SevenNet-0 (machine-learned potential) run on palladium, Vac_Pd (q = 0) center, vs. pure elements, 27 atoms/cell finished: formation energy E_f = 0.95 eV; vs measured: Pd (Fm-3m): vacancy formation energy = 1.85 eV (by positron annihilation)
LDA run on cubic Si7Ge (P-43m, no. 215), Sb_Ge center, on 1 of 4 sublattice sites (remark: doubtful) finished: net μ_spin per cell = 0.000 Bohr magnetons, maximum spin magnetic moment on a single atom = 0.000 Bohr magnetons
LDA run on LaB6 (Pm-3m), (110) surface, 8.8 Å film finished: work function = 5.09 eV; vs measured: work function = 2.5 eV (single crystal, (110) face)
PBEsol run on orthorhombic Hg3ZnS4 (Amm2, no. 38) finished: highest Gamma-point phonon wavenumber of the calculated cell = 301.3 cm⁻¹
PBEsol run on CuO (P42/mmc) finished: electronic density of states near the Fermi level (within about 0.4 eV) = 0.569 states/eV per atom
PET-OMAD-S (machine-learned potential) run on trigonal magnesium phosphide (P-3m1, no. 164), (11-20) facet, slab thickness = 12.4 Å finished: E_surf = 0.93 J m-2
r²SCAN run on orthorhombic IrRh2Al3 (Cmmm, no. 65), C_i (q = 0) center, 24-atom supercell (remark: doubtful) finished: electronic density of states near the Fermi level (within about 0.4 eV) = 0.363 states/eV per atom
PET-OMAD-S (machine-learned potential) run on C49 TiSi2 (Cmcm), (001) surface, 5.4 Å film finished: E_surf = 1.94 J m-2
r²SCAN run on CuPt-ordered GaAlAs2, (11-20) facet, slab thickness = 10.2 Å finished: theoretical VBM–CBM gap = 1.14 eV
optB88-vdW run on CdI2-type hafnium disulfide, freestanding sheet, 1L nanosheet finished: formation energy = -1.77 eV per atom
PBE0@PBE run on rock-salt BaS (Fm-3m) finished: theoretical minimum direct band gap = 3.840 eV; vs measured: smallest direct gap = 3.94 eV (NaCl type, single crystal, 2 K, direct gap at X point)
r²SCAN run on orthorhombic Al2B4PN5 (C222, no. 21), Li_i (q = 0) center, vs. pure elements, 24 atoms/cell (remark: doubtful: it includes the strain energy of another functional's geometry) finished: formation energy E_f = 3.66 eV